Sn3Se4S2, ultrathin sheet, +2% uniaxial strain in its plane, at right angles to a shortest lattice vector, other dimensions held by HSE06@PBE -> computed band gap 1.7 eV
WSnS2Se2, sheet by DFT (PBE) -> work function 5.3 eV
BaTiO2S in Pm, -2.4% uniaxial strain along [010] by DFT-LDA (remark: doubtful) -> mean electron mass 0.63 electron masses
CaI2, ultrathin sheet by DFT (PBEsol) -> ionization potential 6.7 eV
Al2NP in P3m1 by r2SCAN meta-GGA -> elastic constant C44 58.60 GPa, Poisson's ratio (Hill average) 0.264, Vickers hardness (empirical estimate) 10.36 GPa, longitudinal speed of sound in a polycrystal 8.820 km/s, transverse speed of sound in a polycrystal 4.996 km/s, elastic Debye temperature 671.5 K
CdI2-type FeI2 by r2SCAN meta-GGA -> computed band gap 0.0 eV
Hf2Si2PI in P4mm, +2% uniaxial strain along [001], other dimensions held by SevenNet-0 (machine-learned potential) (remark: doubtful: it relaxed to a cell whose proportions differ from the given one's by over 8%) -> energy relative to the unstrained cell 0.645 meV/atom, uniaxial stress, positive in tension 0.452 GPa
GePbC2 in P3m1 by rev-vdW-DF2 (remark: without LO-TO splitting) -> top optical phonon 602 cm⁻¹
Al2SeS in R3m by PBE+D3 -> elastic constant C13 11.42 GPa, elastic constant C33 40.05 GPa, elastic constant C44 9.21 GPa
Fe2PtNi5 in Pmmm, -3% biaxial strain in the (001) plane by DFT (PBEsol) -> net moment 1.2 μB per atom
NaSbSeTe, ultrathin sheet, -2.4% uniaxial strain along a shortest lattice vector by RPBE -> electron affinity 4.1 eV
Hg4GeS6 in Cc, +1.5% biaxial strain in the (001) plane by PET-OMAD-S+D3(BJ) (machine-learned potential) -> volume 23 Å³ per atom
GeBiSbSe4 in I-4m2 by SevenNet-0 (machine-learned potential) -> volume 28 Å³ per atom
ordered AlP0.75As0.25 in Amm2 by GW (G0W0 from PBEsol) -> computed band gap 2.0 eV
Fe6GaSn in P4/mmm, at 10 GPa by DFT (PBEsol) -> lattice constant a 3.645 Å, lattice constant c 7.114 Å, density 9.198 g/cm³, mean distance to the nearest neighbour 2.510 Å, shortest distance from Sn to its first shell of neighbours 2.577 Å, longest distance from Sn to its first shell of neighbours 2.607 Å
ordered Ta0.125Nb0.875N in Fmm2, -2% uniaxial strain along [001] by DFT (PBEsol) -> computed band gap 0.0 eV
ScPtCu4 in F-43m, on the lattice of LuPtCu4 by DFT-LDA -> computed band gap 0.0 eV
L10 NiFe by WC+SOC -> net moment 1.6 μB per atom [experimental value: Fe0.5Ni0.5 (alloy, Fm-3m): saturation moment per atom = 1.65 μB (magnetisation)]
4H-SiC by DFT-LDA -> energy of formation -0.3 eV per atom [experimental value: formation enthalpy = -66.6 kJ/mol, or -0.345 eV/atom (4H)]
Ba3In2O3Se3 in Imm2 by MACE-MPA-0 (machine-learned potential) -> volume 26 Å³ per atom
SrCaCu2O4 in I4/mmm, +1% biaxial strain in the (001) plane by DFT (PBEsol) -> density of states within about 0.2 eV of the Fermi level 0.198 states/eV per atom
monoclinic NaOH in P21/m by DFT (PBE) -> computed band gap 3.1 eV
GeSi2 in P-3m1, +2.4% biaxial strain in the (0001) plane by GFN1-xTB (tight binding) -> volume 23 Å³ per atom
GeSSe, sheet, +3% biaxial strain in its plane by DFT (PBE) -> lowest optical phonon at the zone centre (negative if imaginary) 125.9 cm⁻¹
BaRhAgAs2 in I-4m2, -3% biaxial strain in the (001) plane by DFT (PBE) -> strain normal to the (001) plane 5.321 %
cubic perovskite LaScO3 by PW91 -> energy of formation -3.6 eV per atom
Hg4Zn2Se3Te3 in Pm by Stillinger-Weber (force field) -> shear modulus (Hill average) 18.02 GPa, Young's modulus (Hill average) 48.31 GPa
Li3PS4 in I-42m, +2% uniaxial strain along [110] by PET-OMat-S (machine-learned potential) -> energy relative to the unstrained cell 0.614 meV/atom, uniaxial stress, positive in tension 0.495 GPa
AlBN2 in P-6m2 by DFT-LDA -> volume 11 Å³ per atom
NiAs-type IrSn in P6_3/mmc by LDA (VWN)+SOC -> density of states within about 0.2 eV of the Fermi level 0.450 states/eV per atom, mean Fermi velocity 6.488 10⁵ m/s
sarcopside-type Ni3P2O8 in P21/c, at 9 GPa by LDA+U -> computed band gap 3.2 eV [experimental value: Ni3P2O8 (P21/c) at ambient pressure: band gap = 4.74 eV (powder, diffuse reflectance)]
TaNb3C4 in C2/m, at 4.5 GPa by DFT (PBE) -> computed band gap 0.0 eV